At the MS2 level, Cs₂Ga₂S₃Te in P1 (remark: doubtful: it includes the strain energy of another functional's geometry) shows an energy of mixing from CsGaS2 and CsGaTe2 in the C2/c structure of 9.251 meV/atom.
At the MACE-MPA-0 (machine-learned potential) level, a sheet of alpha-SnSe in Pnma (1 layer) (remark: doubtful: it includes the strain energy of another functional's geometry) shows a formation energy of -0.40 eV per atom.
According to PBE+D3(BJ), an atomically thin sheet of α-OSn in P4/nmm (2-layer stack) has a cleavage energy of 0.57 J/m².
According to PBEsol, a neutral tantalum self-interstitial (Taᵢ) in Li₃O₄Ta in Pmn2₁ (32-atom cell, μ_i = μ_i(pure element)) has a formation energy of 5.66 eV.
At the PBE level, a gallium-for-tin substitution (GaSn) in Ba₂O₆SnTi in Fm-3m (1 out of 4) shows a calculated widest gap near the Fermi level of 2.701 eV and a calculated gap between filled and empty levels of 0.000 eV.
At the r²SCAN level, a neutral selenium-site vacancy (VSe) (5-fold site) in NaPSe₂ in C2/m (32 atoms/cell) shows a mean outward shift of the defect site's first shell of neighbours of -0.971 Å and a largest shift of a host atom of 1.043 Å.
At the r²SCAN level, As₂Ga₂In₂PSb in Pm (remark: doubtful: it includes the strain energy of another functional's geometry) shows an energy of mixing from InGaAsSb and InGaAsP in the Pmn21 structure of 15.92 meV/atom.
At the r²SCAN level, N₄TiZr₃ in Pm-3m shows a lattice constant a of 4.520 Å.
At the PBEsol level, the (101) surface of RuSn2 in I4/mcm (8.5 Å film) shows a work function of 4.50 eV.
According to PBEsol, a neutral silicon antisite on the germanium site (SiGe) (site 2 of 5) in Ge₅Si in P3m1 (24 atoms/cell) has a calculated widest gap near the Fermi level of 0.297 eV and a calculated gap between filled and empty levels of 0.297 eV.
According to PBE, the (001) surface of ZnWO4 in P2/c (10.0 Å film) has an ionization energy of 7.74 eV.
According to r²SCAN, AsIn₃Sb₂ in P3m1 (remark: doubtful) has a density of states within about 0.4 eV of the Fermi level of 0.033 states/eV per atom.
According to revTPSS, CdPbSeTe(11-20) in R3m (8.7 Å thick layer) has an electron affinity of 3.38 eV.
At the PW91 level, wurtzite BeO(10-10) (11.7 Å thick layer) (remark: doubtful: it includes the strain energy of another functional's geometry) shows a surface energy of 1.38 J/m².
At the PBE level, a (100) film of TiO2 (about 9 Å thick) shows an electron affinity of 5.28 eV.
At the PBE+D3(BJ) level, Br₃Cl₃Rb₂Se in R-3m shows a volume of 30.5 Å³ per atom.
At the PBE0@PBE level, a (110) film of SiO2 (about 12 Å thick) shows a calculated band gap of 6.59 eV.
At the vdW-DF-C09 level, an yttrium-for-lanthanum substitution (YLa) in LaLi₃Mn₂ in P6/mmm (1 out of 6) shows a density of states within about 0.4 eV of the Fermi level of 0.835 states/eV per atom, a net spin moment of the cell of 0.051 μB and a largest spin moment on one atom of 3.430 μB.
According to r²SCAN, CNSc₂(110) in P4/mmm (6.9 Å thick layer) has a surface energy of 1.36 J/m².
According to PBE, a film, in (10-10) orientation, of NNb (roughly 8 Å in thickness, outermost Nb sites occupied by Mo) has a mean distance to the nearest neighbour of 2.148 Å, a height between the outermost atoms of 6.307 Å and a distance from a replaced site to the nearest atom of the rest of the film of 2.112 Å.
According to HSE06@PBE, Al₂B₃P₅ in Cm has a calculated band gap of 1.28 eV.
At the revPBE level, CoOPtSe(11-20) in R3m (4.7 Å thick layer) shows a density of states within about 0.2 eV of the Fermi level of 1.035 states/eV per atom.
According to PBE, Cu₃Sn in Pmmn has a formation energy of 0.01 eV per atom. Measurements on it find a formation enthalpy of -32.8 kJ/mol (orthorhombic Cu3Ti type).
According to rVV10, an atomically thin sheet of GaInSe₂ in R3m (2-layer stack) (remark: doubtful) has an ionization energy of 5.52 eV.
At the r²SCAN level, BiSbTe₄(010) in C2/m (9.2 Å thick layer) shows an ionization energy of 4.18 eV.
According to rSCAN, As₂CdSn(11-20) in R-3m (7.9 Å thick layer) has a density of states within about 0.2 eV of the Fermi level of 0.440 states/eV per atom.
According to r²SCAN, chalcopyrite AgGaS₂(110) in I-42d (10.0 Å thick layer) has an electron affinity of 4.09 eV.
At the optB88-vdW level, Nb₃Si₆Ti₇ in P-62m (remark: doubtful: it includes the strain energy of another functional's geometry) shows a formation energy of -0.66 eV per atom.
At the RPBE level, Ba2ZrTiO6 in P4mm shows a calculated widest gap near the Fermi level of 2.333 eV and a calculated gap between filled and empty levels of 2.333 eV. Measurements on Ba2ZrTiO6 (alloy, Pm-3m) find a band gap of 3.3 eV (diffuse reflectance).
According to PW91, an iodine-for-tellurium substitution (ITe) (next to 3 Be and 1 Cd) in BeCd₂Te₃ in P3m1 (1 out of 12) (remark: doubtful: it includes the strain energy of another functional's geometry) has a substitution energy of 0.63 eV.
At the PBEsol level, FeMnNiPt in P4mm shows a density of states within about 0.4 eV of the Fermi level of 0.923 states/eV per atom, a spin polarisation near the Fermi level of -27.00 % and a largest spin moment on one atom of 3.330 μB.
At the PBEsol level, an atomically thin sheet of Pb₈S₃Se₅ shows an ionization energy of 4.38 eV.